Calculated properties

At the r2SCANh level, Zn15SnSi16As16P16 (C2) shows a volume of 20.3 Å³/atom.

When V (bcc, Im-3m) is measured, the shear modulus is 48 GPa and the Young's modulus is 131 GPa (average modulus). At the r2SCAN level, V (#223) shows a shear modulus of 40 GPa and a Young's modulus of 112 GPa.

When Ni (Fm-3m) is measured, the mean surface energy is 2.28 J/m². According to r2SCAN, a (10-10) slab of hexagonal close-packed Ni has a surface energy of 2.16 J/m2.

At the r2SCAN level, the (010) surface of CaNi3Al2 (Cmmm) (no spin) shows a surface energy of 1.43 J/m2.

According to r2SCAN, lutetium bismuth oxide (Lu$_{3}$BiO$_{6}$) (#148) has a volume of 14.8 Å³/atom.

According to r2SCAN, a (01-12) slab of titanium iridium boride (Ti$_{11}$IrB$_{24}$) (#166) has a work function of 3.91 eV.

At the r2SCAN+rVV10 level, Mg$_{2}$Ag$_{5}$Cd intermetallic (#123) shows a volume of 17.6 Å³/atom.

At the r2SCAN level, O$_{7}$Pb$_{3}$Si$_{2}$ (#167) shows a net magnetic moment of 0.00 μB/atom.

According to r2SCAN+U, a (211) slab of neodymium iron scandium oxide (Nd$_{3}$Fe$_{3}$Sc$_{2}$O$_{12}$) (#230) (remark: may be polar) has a surface energy of 1.64 J/m2.

At the r2SCAN level, HfAl$_{2}$ intermetallic (#227) shows a bulk modulus of 128 GPa.

According to r2SCAN, Sr24Sb7(BO3)8P (P-3m1) has a calculated band gap with spin-orbit coupling of 2.44 eV.

According to r2SCAN, scandium zirconium nitride (Sc$_{3}$Zr$_{2}$N$_{5}$) (#71) has a formation energy of -2.12 eV/atom.

According to r2SCAN, Ce3Au2Sb3 (P63/mmc) has a volume of 28.4 Å³/atom.

At the r2SCAN level, the (-211) surface of Pt2Cu13 (P-1) shows a work function of 4.93 eV.

Measurements on YGa (Cmcm) find a volume of 23.79 Å³/atom (diffraction). According to r2SCAN+rVV10, YGa intermetallic (#63) (spin-unpolarized) has a volume of 23.7 Å³/atom.

According to RPBE, zirconium molybdenum silicide (ZrMoSi) (#62) (remark: −1.80 eV on another face) has an adsorption energy of OH by RPBE of -1.227 eV.

At the optB86b-vdW level, Ag2HgSe2 (C2/m) shows a density of 7.67 g/cm³ and an energy above competing phases of 20 meV/atom.

Measurements on CNNaO (R3m) find a formation enthalpy of -405 kJ/mol (298.15 K, critically evaluated thermochemical data). According to r2SCAN+rVV10, CNNaO (#160) has a formation energy of -1.06 eV/atom.

At the r2SCAN level, a (213) slab of barium samarium iron telluride (BaSm$_{2}$FeTe$_{5}$) (#140) (remark: may be polar) shows a surface energy of 0.40 J/m2.

According to r2SCAN, a (112) slab of MoBe$_{12}$ intermetallic (#139) has a surface energy of 2.55 J/m2.

At the r2SCAN level, the (010) surface of TiAlSi (Cmcm) shows a surface energy of 1.54 J/m2.

According to r2SCAN, a (210) slab of Tm$_{2}$Cu$_{2}$Hg intermetallic (#127) has a surface energy of 1.34 J/m2.

At the r2SCAN level, the (001) surface of TmAlSi (Cmcm) shows a surface energy of 1.34 J/m2.

According to HSE06+D3, AsBaCdF (#129) has a calculated band gap of 1.65 eV.